Computed values

With HSE06 hybrid DFT, we obtain for orthorhombic Rb2AsO3F [Pnma] a calculated minimum direct band gap of 5.55 eV and a calculated Eg^SOC of 5.55 eV.
Calculations on RbScTe2 [P63/mmc] with r²SCAN+rVV10 yield a calculated minimum direct band gap of 1.68 eV and a calculated Eg^SOC of 0.85 eV.
Calculations on rhombohedral LiAc2USe6 [R3] with r²SCAN+rVV10 yield a calculated minimum direct band gap of 1.40 eV and a calculated Eg^SOC of 1.22 eV.
With r2SCAN meta-GGA, we obtain for trigonal BaAgCuF6 [P312] a calculated minimum direct band gap of 0.45 eV.
Calculations on hexagonal Al5C3N [P63mc] with HSE06 hybrid DFT yield a calculated minimum direct band gap of 2.45 eV and a calculated Eg^SOC of 1.62 eV. Experimentally, Al5C3N (alloy, P63/mmc) has a band gap of 2.2 eV.
Calculations on monoclinic InVTe3 [P21/m] with HSE06 hybrid DFT yield a calculated minimum direct band gap of 0.81 eV.
Calculations on Rb3Ru2Cl9 [P63/mmc] with HSE06 hybrid DFT yield a calculated minimum direct band gap of 1.84 eV and a calculated Eg^SOC of 1.70 eV.
Calculations on triclinic CuSnF6 [P-1] with r2SCAN meta-GGA yield a calculated minimum direct band gap of 1.21 eV and a calculated Eg^SOC of 1.14 eV.
With HSE06 hybrid DFT, we obtain for trigonal TlTa(AsO4)2 [P-3m1] a calculated minimum direct band gap of 4.96 eV, a calculated Eg^SOC of 4.53 eV and a calculated direct gap Eg,dir with spin-orbit coupling included of 4.92 eV.
Calculations on monoclinic Pu3Br7F [Cm] with HSE06 hybrid DFT yield a calculated minimum direct band gap of 0.20 eV.
Calculations on monoclinic CoMn2SiO4 [Cm] with HSE06 hybrid DFT yield a calculated minimum direct band gap of 1.69 eV.
With HSE06 hybrid DFT, we obtain for monoclinic Hf2(PO4)2(SO4) [Cc] a calculated minimum direct band gap of 6.95 eV, a calculated Eg^SOC of 6.84 eV and a calculated direct gap Eg,dir with spin-orbit coupling included of 6.90 eV.
Calculations on K3AcSb2O6 [P-3m1] with HSE06 hybrid DFT yield a calculated minimum direct band gap of 4.44 eV, a calculated Eg^SOC of 4.06 eV and a calculated direct gap Eg,dir with spin-orbit coupling included of 4.35 eV.
With HSE06 hybrid DFT, we obtain for cubic Cs4NaPu3O12 [Im-3m] a calculated minimum direct band gap of 2.31 eV.
With HSE06 hybrid DFT, we obtain for triclinic C2H7N11 [P-1] a calculated minimum direct band gap of 4.74 eV and a calculated Eg^SOC of 4.74 eV.
With r²SCAN+U, we obtain for Ra2LaMoO6 [C2/m] a calculated minimum direct band gap of 0.99 eV and a calculated Eg^SOC of 0.96 eV.
With HSE06 hybrid DFT, we obtain for triclinic C14H14IN3O2 [P-1] a calculated minimum direct band gap of 4.34 eV, a calculated Eg^SOC of 4.29 eV and a calculated direct gap Eg,dir with spin-orbit coupling included of 4.35 eV.
With HSE06 hybrid DFT, we obtain for orthorhombic ordered RbBr0.25Cl0.75 [Cmmm] a calculated minimum direct band gap of 5.89 eV, a calculated Eg^SOC of 5.77 eV and a calculated direct gap Eg,dir with spin-orbit coupling included of 5.77 eV.
Calculations on Ba2EuPaO6 [P21/c] with r2SCAN meta-GGA yield a calculated minimum direct band gap of 0.65 eV and a calculated Eg^SOC of 0.52 eV.
Calculations on monoclinic YbSbI6 [C2] with HSE06 hybrid DFT yield a calculated minimum direct band gap of 0.89 eV.
With HSE06 hybrid DFT, we obtain for monoclinic Sr6Sn2O [P21/c] a calculated minimum direct band gap of 0.70 eV, a calculated Eg^SOC of 0.47 eV and a calculated direct gap Eg,dir with spin-orbit coupling included of 0.61 eV.
Calculations on Rb3CePr2S6 [C2/m] with HSE06 hybrid DFT (remark: 4f levels left out) yield a calculated minimum direct band gap of 2.89 eV.
With HSE06 hybrid DFT, we obtain for MgCuP [F-43m] a calculated minimum direct band gap of 1.78 eV and a calculated Eg^SOC of 1.54 eV.
With HSE06 hybrid DFT, we obtain for rhombohedral Lu2CBr2 [R-3m] a calculated minimum direct band gap of 1.82 eV and a calculated Eg^SOC of 1.55 eV.